With DFT (PBE), we obtain for the (110) face of tetragonal Ir1 Pd1 [P4/mmm, no. 123] (7.8 Å thick film) an E_vac − EF of 5.24 eV.

With HSE06@PBE, we obtain for tetragonal Mg1 O6 Ta2 [P4₂/mnm, no. 136] a theoretical band-gap energy of 4.81 eV. As measured, Mg1 O6 Ta2 (P42/mnm) has a band gap of 4.28 eV (absorption edge in optical transmission).

With r2SCAN+rVV10, we obtain for triclinic Al1 Ga3 Li4 O8 [P1, no. 1] a theoretical band-gap energy of 4.28 eV.

With HSE06@PBE, we obtain for a sheet of In2SeS [P-3m1] (3 layers) (remark: doubtful) an ionization potential of 6.24 eV.